* Ta3AlC2 MAX phase, Ga on the Al site, on 1 of 8 sublattice sites: DFT-PBE electronic DOS in a window of about ±0.4 eV centered on the Fermi energy 0.192 states/eV per atom
* InGaAlAs3 in P3m1: MACE-MPA-0 (machine-learned potential) elastic constant C44 22.57 GPa, Poisson's ratio (Hill) 0.306, calculated Vickers hardness (empirical relation) 4.104 GPa
* MgPbO2 in P4mm, no. 99, atomically thin sheet, 2-layer stack: HSE06@PBE E_vac − E_VBM 4.83 eV
* FeCo in Cmmm, no. 65, (010) surface, 4.0 Å thick film: DFT-PBE total magnetic moment per atom 2.33 μB/atom
* Cs2PbGeCl6 in Fm-3m, no. 225: DFT-PBE cell volume per atom 33.7 A^3/atom
* SrHg2Si2 in Imm2, no. 44, Al on the Si site (5-fold site), with 25% aluminum and -1.2% equibiaxial strain parallel to (001) in the ordered crystal's frame: DFT-PBEsol electronic DOS in a window of about ±0.4 eV centered on the Fermi energy 0.313 states/eV per atom
* D019 Ni3Sn, neutral Ni-site vacancy, in the tin-rich limit, using a cell of 24 atoms: SevenNet-l3i5 (machine-learned potential) formation enthalpy 0.44 eV
* Nb, thin (111)-oriented layer, approximately 10 Å thick, with Ti on the outermost Nb sites: DFT-PBE mean nearest-neighbour distance 2.716 Å, thickness between the outermost atoms 9.073 Å, first-neighbor distance from a substitutional site to the film's host atoms 2.644 Å
* Mg3ICl5 in P31m, no. 157, atomically thin sheet, 1L: r²SCAN+rVV10 cleavage energy E_cl 0.15 J/m²
* Ta6InSn in Pm-3, no. 200, neutral Sn-site vacancy, 32-atom host supercell, chemical potentials taken from the elemental phases: PET-MAD-S 1.6 (machine-learned potential) formation enthalpy 4.06 eV
* η-AuSn4 in Ccce, no. 68, (001) surface, 13.3 Å thick film: SevenNet-0 (machine-learned potential) surface energy σ 0.23 J/m²
* FeB in Pnma, (001) surface, 7.9 Å film: DFT-PBEsol mean nearest-neighbour distance 1.905 Å, separation of the film's two opposite outermost atomic planes 6.919 Å, minimum atomic pair distance r_min 1.680 Å
* HfZr3Si4S4 in I4mm, no. 107: PET-OMat-S+D3(BJ) (machine-learned potential) formation enthalpy -1.38 eV atom⁻¹
* HfSnO4, thin (010)-oriented layer, ~7 Å thick ({100} of the parent tetragonal lattice), outermost O replaced by S: DFT-PBEsol E_vac − E_VBM 6.70 eV
* CrPS4 in C2/m, no. 12, atomically thin sheet, 1L: DFT-r2SCAN E_vac − E_VBM 6.11 eV
* 2H-MoTe2, atomically thin sheet, 3-layer stack: r²SCAN+rVV10 electron affinity (EA) 4.01 eV; vs experimental value: MoTe2 (P63/mmc): electron affinity = 4.14 eV (film, 5.6 nm, UPS valence edge combined with the Tauc gap)
* AlGaO3 in P-1, In substituting for Al, 1 in 6: DFT-PBE (remark: doubtful: it includes the strain energy of another functional's geometry) substitutional energy 4.55 eV
* In3Al2GaN6 in C2/m, no. 12: PET-OMat-S (machine-learned potential) bulk modulus B 189 GPa
* bcc Fe in Im-3m, (111) surface, 8.9 Å film: DFT-PBEsol workfunction 4.09 eV; vs experimental value: work function = 4.81 eV (bcc, single crystal, (111) face, photoemission)
* CsI in Fm-3m, (110) surface, 11.1 Å film: DFT-PBE E_vac − E_VBM 5.15 eV; vs experimental value: CsI (Pm-3m): ionisation energy = 6.4 eV (photoemission threshold)
* Rh2O3 in R-3c, neutral Rh vacancy, 40-atom cell: DFT-r2SCAN computed largest energy gap near the Fermi level 0.274 eV, computed energy gap between occupied and unoccupied states 0.191 eV; vs experimental value: undoped Rh2O3 (corundum, R-3c): optical gap = 1.22 eV (298 K, indirect, reflectance)
* Fe2Co3Ni3 in Pmmm, no. 47: DFT-PBE lattice constant a 3.520 Å, b 3.545 Å, lattice constant c 7.114 Å, theoretical density 8.692 g cm⁻³, mean nearest-neighbour distance 2.494 Å, mean interatomic distance between nickel and its 12 nearest neighbouring atoms 2.505 Å
* L10 FeNi in P4/mmm, no. 123, (110) surface, 5.2 Å thick film: DFT-PBEsol mean nearest-neighbour distance 2.448 Å, separation of the film's two opposite outermost atomic planes 3.482 Å, minimum atomic pair distance r_min 2.434 Å
* GeSiO4 in P2, no. 3: DFT-PBEsol ⟨ε_∞⟩ 2.816, directionally averaged long-wavelength refractive index 1.678
* Al2NP in R-3m, no. 166, Si on the N site, on 1 of 7 sublattice sites: PET-MAD-S 1.6 (machine-learned potential) substitutional energy 3.56 eV
* YNbO4 in P2_1/c, no. 14: HSE06@PBE computed E_gap 4.12 eV; vs experimental value: YNbO4 (monoclinic fergusonite, C2/c): band gap = 4.56 eV (powder, 300 K, diffuse reflectance)
* NaCl-type HfC: DFT-PBE cell volume per atom 12.6 A^3/atom
* SnSi2 in C2/m, no. 12, (100) surface, hydrogen-terminated film, 18.5 Å thick: SCAN E_vac − E_VBM 4.57 eV
* 2H-TaS2: DFT (LDA) electronic DOS in a window of about ±0.2 eV centered on the Fermi energy 0.766 states/eV per atom
* Mn2IrCoGe2 in P-6m2, no. 187: DFT-PBEsol lowest optical phonon frequency at Γ (imaginary shown as negative) 41.39 1/cm
* tetragonal TlInTe2, (101) surface, 10.9 Å thick film: DFT (LDA) (remark: doubtful: it includes the strain energy of another functional's geometry) surface energy σ 0.43 J/m²
* L12 AgAu3 in Pm-3m: PET-MAD-S 1.6 (machine-learned potential) cell volume per atom 17.7 A^3/atom